First-principles data

Crystal; Symmetry; Case; Functional; Remark; Result; observed
orthorhombic AgInSeS; I212121, orthorhombic; -; r2SCAN meta-GGA; -; formation energy -0.55 eV atom⁻¹; -
AuIn2; Fm-3m; +1% biaxial strain in the (001) plane, other dimensions held; PBEsol+D3(BJ); -; "electronic density of states near the Fermi level (within about 0.2 eV) 0.343 states/eV per atom; average electron speed at the Fermi level 11.40 10⁵ m/s; E_strain 2.518 meV atom⁻¹; direction-averaged in-plane stress σ_ip (positive for tension) 1.774 GPa"; -
trigonal ordered In0.5Ga0.5AlSe3; P-3m1, trigonal; under biaxial strain of +3% in the (10-10) plane, other dimensions fixed; PBE+D3(BJ); -; "mean distance to the closest neighbouring atom 2.540 Å; minimum distance from Al to its nearest neighbors 2.388 Å; largest Al–ligand distance in the first coordination shell 2.476 Å"; -
Pt2PdNiGe4; Pm; -; DFT (PBEsol); -; formation energy -0.48 eV atom⁻¹; -
monoclinic TiTaPt2Si4; P2/m, monoclinic; -; DFT (PBE); -; mean distance between the platinum site and the 6 closest atoms 2.540 Å; -
monoclinic Ta3SbO10; Pm, monoclinic; -; DFT (PBE); doubtful; harmonic average of the effective mass of holes over crystal directions 2.216 m₀; -
trigonal SrAl2Si2; P-3m1, trigonal; under biaxial strain of +3% in the (0001) plane, other dimensions fixed; DFT (PBE); -; "electronic density of states near the Fermi level (within about 0.2 eV) 0.158 states/eV per atom; E_strain 18.77 meV atom⁻¹; direction-averaged in-plane stress σ_ip (positive for tension) 4.083 GPa"; -
rhombohedral Li2CdMn3O8; R-3m, rhombohedral; +1.5% equibiaxial strain in (11-20); DFT (PBE); -; magnetization M 0.64 μB per atom; -
rhombohedral BiScS3; R3c, rhombohedral; pressure: 0.5 GPa; DFT (PBEsol); -; volume 23.1 Å³/atom; -
orthorhombic ordered Hf0.25Zr0.75O2; Cmmm, orthorhombic; pressure: 2 GPa; HSE06@PBE; -; calculated lowest direct band-gap energy E_dir 5.468 eV; -
trigonal HfNb2CN2; P3m1, trigonal; shear strain of +2.25% between the [1-100] and [0001] directions; r2SCAN meta-GGA; -; calculated bandgap 0.00 eV; -
monoclinic Zn6SSe5; Cm, monoclinic; -; vdW-DF-cx+U; -; effective mass of electrons 0.11 m₀; -
zinc-blende GaAs; -; -; PBE0; -; calculated lowest direct band-gap energy E_dir 1.453 eV; band gap = 1.43 eV (zincblende)
AgCl; P63/mmc; -; DFT (PBE); -; volume 26.5 Å³/atom; AgCl (Fm-3m): volume = 21.33 Å³/atom (diffraction)
trigonal HfZr2O6; P-3m1, trigonal; -; DFT (PBEsol); -; calculated bandgap 3.42 eV; -
trigonal CuNiAl3; P3m1, trigonal; fixed PtNiAl3 cell; DFT (PBE); -; out-of-plane (c-axis) ρλ product 19.21 10⁻¹⁶ Ω m²; -
TaWMoP3; P-6m2; P-6m2 order with 14% unlike pairs; SevenNet-l3i5 (machine-learned potential); -; formation energy -0.75 eV atom⁻¹; -
orthorhombic Ti2N2Se; Cmc21, orthorhombic; -; DFT (PBEsol); -; formation energy -1.23 eV atom⁻¹; -
trigonal Y2CdSe4; P3m1, trigonal; pressure: 1 GPa; revTPSS; -; harmonic average of the effective mass of holes over crystal directions 1.760 m₀; -
HfSiC2; P3m1; -; DFT (PBEsol); -; calculated bandgap 0.00 eV; -
orthorhombic Ta3Si5Ge8; Pmm2, orthorhombic; -; PET-MAD-S 1.6 (machine-learned potential); -; lowest zone-centre optic mode frequency (negative when imaginary) -58.90 cm⁻¹; -
monoclinic TiSi2O6; C2, monoclinic; uniaxial strain ε = +1% along [010]; DFT (PBEsol); -; "harmonic average of the effective mass of holes over crystal directions 2.711 m₀; E_strain 0.007 meV atom⁻¹; stress along the uniaxial loading direction (positive for tension) 0.430 GPa"; -
orthorhombic B5N2As3; Imm2, orthorhombic; pressure: 12 GPa; DFT (PBE); -; "largest B–ligand distance in the first coordination shell 1.728 Å; relative volume variation -5.802 %"; -
rhombohedral ordered ScGa0.5Al0.5S3; R3, rhombohedral; uniaxial strain ε = +1% along [0001]; PET-OMAD-S+D3(BJ) (machine-learned potential); -; volume 18.7 Å³/atom; -